DFT results

With SCAN, we obtain for PbSnBi2 (P3m1) a calculated energy gap of 0.00 eV.
With DFT-PBEsol, we obtain for Ba3SrMo4O16 (P1) ((010) biaxial strain, ε = +0.75%) a calculated energy gap of 3.94 eV.
With DFT (r2SCAN), we obtain for WMoSe2Te2 (P3m1) (+1.5% uniaxial strain along [11-20]) a calculated energy gap of 0.62 eV.
Calculations on PbRu2NbO6 (P4/mmm) with hybrid DFT (HSE06) yield a calculated energy gap of 0.00 eV.
Experimentally, WSi2 (hexagonal, P6222) has a band gap of 0.4 eV (film, from temperature dependence of resistivity, resistivity versus temperature). With DFT-PBE, we obtain for hexagonal WSi2 (P6222) (-4.5% biaxial strain in the (0001) plane, other dimensions held) a calculated energy gap of 0.18 eV.
Calculations on TiNbO4 (P-4m2) with DFT-PBE yield a calculated energy gap of 0.00 eV.
With DFT-PBEsol, we obtain for CuNi3In2 (P-6m2) (-0.5% biaxial strain in the (0001) plane) a calculated energy gap of 0.00 eV.
Calculations on FePtNi (P3m1) ((0001) plane strained biaxially by -1.5%, remaining dimensions unchanged) with DFT-PBE yield a calculated energy gap of 0.00 eV.
With DFT (LDA), we obtain for NbMoTiVSi4 (Pmm2) ((010) plane strained biaxially by +2.4%, remaining dimensions unchanged) a calculated energy gap of 0.00 eV.
Experimentally, SrS2 (C2/c) has a band gap of 2.47 eV (nanostructure, diffuse reflectance). With DFT-PBEsol, we obtain for SrS2 (I4/mcm) a calculated energy gap of 1.16 eV.
Calculations on LiC (Immm) ((001) biaxial strain, ε = -2.4%) with PBE+D3 yield a calculated energy gap of 3.04 eV.
Calculations on CsRbO (F-43m) (-0.5% biaxial strain in the (001) plane) with DFT-PBEsol yield a calculated energy gap of 1.63 eV.
Calculations on spinel Co3O4 ((001) biaxial strain, ε = +4.5%) with DFT-PBE (remark: doubtful) yield a calculated energy gap of 0.00 eV.
With HSE06@PBE, we obtain for GeSn2N4 (P21/m) a calculated energy gap of 2.00 eV.
Experiment gives CdS (phase not stated) a band gap of 2.4 eV (bulk crystal). With hybrid DFT (HSE06), we obtain for CdS (P6_3/mmc) a calculated energy gap of 1.72 eV.
As measured, Mo2S3Se (alloy, P63/mmc) has an optical gap of 1.79 eV (1 layer, photoluminescence). With GFN1-xTB (tight binding), we obtain for Mo2S3Se (P-6m2) (remark: doubtful: it relaxed to a cell whose proportions differ from the given one's by over 8%) a calculated energy gap of 0.68 eV.